Simulation summary

Compound & Space group & System & measured & Method & Remark & Volume [Å³/atom] \\
\hline
monoclinic Ge$_{3}$As$_{2}$Sb & C2/m, no. 12 & -1.5% biaxial strain in the (001) plane & - & PBEsol+D3 & doubtful: it relaxed to a cell whose proportions differ from the given one's by over 8% & 23.3 \\
rhombohedral Pb$_{5}$SnZnTe$_{7}$ & R3m, no. 160 & - & - & MACE-MPA-0 (machine-learned potential) & - & 33.7 \\
tetragonal Ni$_{5}$Ir & P4/mmm, no. 123 & - & - & GGA-PBEsol & - & 11.1 \\
tetragonal In$_{2}$AsBi & I$\bar{4}$2d, no. 122 & - & - & SevenNet-0 (machine-learned potential) & - & 34.6 \\
monoclinic Ga$_{2}$TeSe$_{4}$ & C2/m, no. 12 & - & - & PET-OMAD-S+D3(BJ) (machine-learned potential) & - & 23.6 \\
monoclinic MnCoFe$_{6}$Pt$_{2}$Ni$_{6}$ & Cm, no. 8 & - & - & r²SCAN & - & 12.0 \\
anti-CdI2-type Ta$_{2}$C & - & - & volume = 13.77 Å³/atom (293 K, diffraction) & AM05 & - & 13.6 \\
PbGe3Si14C2 & Pm & +1% biaxial strain in the (100) plane & - & r²SCAN & - & 19.7 \\
monoclinic BaNa$_{2}$GeSSe$_{3}$ & Cm, no. 8 & -1% biaxial strain in the (001) plane & - & r²SCAN & - & 26.5 \\
trigonal Ta$_{3}$NbW$_{2}$C$_{3}$ & P3m1, no. 156 & P3m1 order with 25% unlike pairs & - & PET-OMAD-S (machine-learned potential) & - & 13.2 \\
Sr2TiRuO6 & Fm-3m & - & - & r²SCAN & - & 12.0 \\
tetragonal MgIr$_{2}$Ga$_{2}$ & P4/mbm, no. 127 & - & - & rMS-RPBEl & - & 15.1 \\